PBEsol gives moganite (SiO₂) (+0.5% biaxial strain in the (010) plane) an average volume per atom of 13.2 Å³/atom. In the lab, unstrained SiO2 (C2/c) shows a volume of 12.67 Å³/atom (298 K, diffraction). SG4 predicts that wurtzite ZnS (P6₃mc) (+2.25% shear strain between [0001] and [1-100]) (remark: without LO-TO splitting) has a highest phonon wavenumber at q = 0 (without LO–TO splitting) of 336 1/cm. Experiment gives unstrained ZnS (F-43m) a highest zone-centre phonon of 277 cm⁻¹ (Raman scattering at room temperature).